Simulation summary

DFT-r2SCAN predicts that LaPtSbO6 (P312, no. 149) has a V/N of 14.0 A^3/atom.

DFT-HSE06 predicts that K4CdAs2 (R-3m, no. 166) has a V/N of 39.1 A^3/atom. When it is measured, the volume is 38.42 Å³/atom (diffraction).